DFT results

Within r²SCAN+rVV10, AlLiSi7C8 (Cm) is found to have a V/N of 10.2 Å³ per atom.

Within r2SCAN, ZrGa2Se2S2 (R3m) is found to have a V/N of 24.8 Å³ per atom.

the (0001) Mo2Nb4K2O17 surface (P-3m1) (slab: large) was studied in the study of adsorption in HSE06 (starting from r²SCAN's structures), where its OH adsorption energy (HSE06) equals 2.62 eV.

Ra3MgAu5 (Pmmn) was studied in r2SCAN, where its modulus of rigidity equals 16 GPa and its Young's modulus equals 43 GPa.

Within r2SCAN, the (110) AuCu3-type Pb3La surface is found to have a work function φ of 3.68 eV.

CdAg2GeTe4 (I-4) was studied in r²SCAN+rVV10, where its bulk modulus B_0 equals 46 GPa.

Within HSE06, ditantalum pentoxide (Ta2O5) (I4_1/amd) is found to have a theoretical minimum direct energy gap of 4.30 eV and a theoretical band gap with SOC of 3.78 eV. In experiments on Ta2O5 (Amm2), the band gap is 4.0 eV (powder, diffuse reflectance). In experiments on Ta2O5 (phase not stated), the band gap is 3.85 eV (crystalline).

dimolybdenum pentoxide (Mo2O5) (C2/m) was studied in r²SCAN+U, where its net magnetic moment μ equals 0.00 μB per atom.

Y7CaSbSi3O20 (P1) was studied in r2SCAN, where its E_form equals -3.39 eV/atom.

Within r2SCAN, Al6In6Ba3Si6O32F2 (P-1) is found to have a bulk modulus B_0 of 92 GPa.

indium monoiodide (InI) (Cmcm) was studied in r²SCAN+rVV10, where its V/N equals 36.0 Å³ per atom. When it is measured, the volume is 37.20 Å³/atom (diffraction).

Within r²SCAN+rVV10, barium carbodiimide (BaCN2) (R-3m) is found to have a modulus of rigidity of 16 GPa and a Young's modulus of 43 GPa.

the (100) Ru6Ta6AsTe23 surface (Cm) (slab: large) was studied in learned potential, on a structure that it relaxed and DFT didn't, where its E_ads(H) from an ML potential on its own relaxed geometry without DFT relaxation equals -0.36 eV, its CO adsorption energy from a machine learning potential (structure relaxed with that potential, not DFT) equals -0.12 eV and its E_ads(H) − E_ads(CO) (ML potential energies and geometry, not DFT-relaxed) equals -0.24 eV.

ZrCsTe2 (R-3m) was studied in r²SCAN+rVV10 (remark: the magnetic order is undecided), where its max. atomic moment equals 0.31 μ_B, its spontaneous magnetization equals 0.04 T, its magnitude of the spin polarisation of the Fermi-level density of states equals 29 % and its ferromagnetic stabilization energy relative to the lowest competing magnetic order equals 0.0 meV per magnetic atom.

Within vdW-DF-cx, TaSiSb (P4/nmm) is found to have a net magnetic moment μ of 0.00 μB per atom.

RhNi2Y3Sb3 (Pnma) was studied in r2SCAN, where its E_form equals -0.98 eV/atom.

Within r2SCAN, Al4Co3Mn (R-3m) (remark: the magnetic order is undecided) is found to have a max. atomic moment of 3.22 μ_B, a spontaneous magnetization of 0.00 T, a magnitude of the spin polarisation of the Fermi-level density of states of 0.00 % and a ferromagnetic stabilization energy relative to the lowest competing magnetic order of -3 meV per magnetic atom.

the (111) fcc platinum surface was studied in BEEF-vdW, on RPBE's structures, where its E_ads(H) from BEEF-vdW equals -0.24 eV, its BEEF-vdW-computed energy of adsorption for CO equals -1.49 eV and its hydrogen adsorption energy minus CO adsorption energy calculated with the BEEF-vdW functional equals 1.25 eV.

Within r2SCAN, Rh5Nb (Cmmm) is found to have an E_form of -0.38 eV/atom.

Within r²SCAN+U+rVV10, TcCuO4 (Pbcn) is found to have a bulk modulus B_0 of 68 GPa.

Within r2SCAN, the (001) Mo3CaSe4 surface (P-1) is found to have a surface energy per unit area of 0.45 J m-2.

Ag31AuS8O32Te8 (R3) was studied in r²SCANh, where its V/N equals 16.7 Å³ per atom.

Within r²SCAN+U, Ag2NiO2 (R-3m) is found to have a max. atomic moment of 1.43 μ_B, a spontaneous magnetization of 0.00 T, a magnitude of the spin polarisation of the Fermi-level density of states of 0.00 % and a ferromagnetic stabilization energy relative to the lowest competing magnetic order of -7 meV per magnetic atom.

RhLa2 (Pnma) was studied in r2SCAN, where its modulus of rigidity equals 13 GPa and its Young's modulus equals 35 GPa.

Within r²SCAN, against HSE06's band edges, H_i in boron monoarsenide (BAs) (P6_3mc) is found to have a donor transition level below the conduction band minimum of 1.26 eV, an ionisation energy of the defect's deepest level with respect to the closer band edge of 0.89 eV, an E_A − E_V of 1.01 eV and a formation energy of H_i⁺ at the VBM of 2.42 eV.

Within r²SCAN+U, CuVO4 (C2/c) (element: O) is found to have a surface V_O formation energy of -0.62 eV.

the (001) Nb4SnTi7O26 surface (P2/m) (on: cation) was studied in r2SCAN, where its ΔE_ads(NH3) at a metal/metalloid cation site equals -1.14 eV.

Within r²SCAN+U+rVV10, Ni5Ca2O12 (P-1) is found to have a theoretical minimum direct energy gap of 1.33 eV.

Within r2SCAN, TiTlK3O2F4 (Cm) is found to have a r2SCAN electronic dielectric constant of 3.06.

Within r2SCAN, the (210) BeBaHF3 surface (Pnma) is found to have a surface energy per unit area of 0.42 J m-2.

Mo2VCuN4 (P-6m2) was studied in r2SCAN, where its E_form equals -0.65 eV/atom.

CoCu3Ba2S4 (C222) was studied in PBEsol, where its theoretical density equals 6.00 g/cm3, its decomposition energy ΔE_d (compound minus competing phases) equals 152 meV atom⁻¹ and its DOS at the Fermi level equals 0.58 per eV per atom.